ordered In₀.₅Al₀.₅N [P4̄m2, #115] was studied in DFT (PBEsol), where its elastic Debye temperature θD equals 537.3 K. W₂VN₃ [R32, #155] was studied in AM05, where its density of states within about 0.2 eV of the Fermi energy equals 0.540 states/eV per atom. ZnMg₂O₃ [P3̄m1, #164] was studied in MACE-MPA-0 (machine-learned potential), where its enthalpy of formation equals -2.4 eV per atom. Within DFT (PBEsol), Al₃AgCo₂ [Cm, #8] is found to have an enthalpy of formation of -0.2 eV per atom. Al₂GaGdO₆ [Cm, #8] (on the lattice of InGaAl2O6) was studied in DFT (PBEsol), where its calculated bandgap equals 2.6 eV. Within DFT (r2SCAN), BiNaTe₂ [I4₁/amd, #141] (+2.25% shear strain between [110] and [001]) (remark: doubtful: the cells may differ in a second way, such as a distortion that only some of them made, so their differences needn't come from the stated change) is found to have a calculated minimum direct energy gap of 0.852 eV. lithium selenogallate [R3m, #160] (+1.2% shear strain between [1-100] and [0001]) was studied in PET-OMAD-S (machine-learned potential), where its minimum optical phonon frequency ω_min at the Γ point (imaginary modes negative) equals 51.27 cm^-1. AgCo [P4mm, #99] was studied in DFT (PBEsol), where its density of states within about 0.2 eV of the Fermi energy equals 0.994 states/eV per atom, its spin polarization near the Fermi level equals -67.92 % and its maximum spin magnetic moment on a single atom equals 1.719 μ_B. Within MS2, manganese arsenide [P6₃/mmc, #194] (started as P63/mmc) is found to have a net magnetization of 1.4 μ_B/atom. As measured, MnAs (P63/mmc) has a saturation moment per atom of 1.7 μB (NiAs type, extrapolated to 0 K, magnetization). lutetium tantalate [P4̄m2, #115] was studied in DFT (PBE), where its atomic volume equals 11 A^3/atom. Measurements on LuTaO4 (P2/c) find a volume of 11.92 Å³/atom (diffraction). Within DFT (PBE), NbZrHf₂O₈ [P4̄m2, #115] (+0.75% uniaxial strain along [110]) is found to have a strain energy of 0.691 meV/atom and a uniaxial normal stress (compression negative) of 2.857 GPa. Within DFT (PBE), ZrLaNO₂ [Pmma, #51] (remark: doubtful: it includes the strain energy of another functional's geometry) is found to have an enthalpy of formation of -2.8 eV per atom.